Crystal, Symmetry, System, Method, Result, experiment
RuCo₂Ni, P4/mmm, -, MACE-MPA-0 (machine-learned potential), second-order elastic constant C44 134.7 GPa; Poisson's ratio (Voigt–Reuss–Hill average) 0.278; longitudinal sound velocity vl (polycrystalline) 6.222 km/s; vt (polycrystal) 3.450 km/s; θD from elastic constants 503.0 K, -
Hg₄SeTe₃, R3m, -, DFT-PBEsol, E_f -0.15 eV per atom, -
Nb₃VC₃Si, P3m1, uniaxially strained by -1% along [11̄00], DFT-r2SCAN, cell volume per atom 11.9 Å³ per atom, -
CuAu-ordered Ga₂PAs, -, -, r2SCAN+D3(BJ), cell volume per atom 21.2 Å³ per atom, -
B₆N₅P, Cm, -, GFN1-xTB (tight binding), cell volume per atom 6.9 Å³ per atom, -
WRuIr₂O₈, Cmmm, -, DFT-PBE, DOS near EF (about ±0.4 eV) 0.399 states/eV per atom, -
orthorhombic tridymite (SiO₂), C222₁, uniaxially strained by +1.6% along [100], BKS (force field), cell volume per atom 15.1 Å³ per atom, unstrained SiO2 (C2221): volume = 15.08 Å³/atom (diffraction)
Ag₂V₃S₆Te, P6̄2m, uniaxially strained by +2.4% along [11̄00], DFT-r2SCAN, unit-cell edge length a 5.624 angstrom; length of lattice vector c 8.006 angstrom; crystallographic density Dx 5.292 g cm⁻³; mean NN distance 2.393 angstrom; shortest Te–X distance (X in the first shell) 2.630 angstrom; longest Te–neighbour distance in the first coordination sphere 2.630 angstrom, "unstrained Ag2V3S6Te (P-62m): a = 5.535, c = 8.025 Å (293 K, X-ray diffraction)"
Ni4GeSi3, Pm, "+2% uniaxial strain along [010], other dimensions held", PBE+rVV10L, DOS near EF (about ±0.2 eV) 0.271 states/eV per atom, -
CSi₂, C2/m, -2.4% equibiaxial strain in (100), DFT-PBE, unit-cell edge length a 11.40 angstrom; b 3.155 angstrom; length of lattice vector c 4.773 angstrom; crystallographic density Dx 2.907 g cm⁻³; mean NN distance 1.805 angstrom; shortest Si–X distance (X in the first shell) 1.922 angstrom, -
Sc2In2BN5, Cm, -, PET-OMat-S+D3(BJ) (machine-learned potential), cell volume per atom 12.2 Å³ per atom, -
SmCo₂Ge₂, I4/mmm, -, DFT-PBEsol, unit-cell edge length a 3.934 angstrom; length of lattice vector c 10.25 angstrom; crystallographic density Dx 8.654 g cm⁻³; mean NN distance 2.467 angstrom; shortest Co–X distance (X in the first shell) 2.311 angstrom; longest Co–neighbour distance in the first coordination sphere 2.311 angstrom, "a = 4.008, c = 10.14 Å (single crystal, 295 K, single-crystal X-ray diffraction)"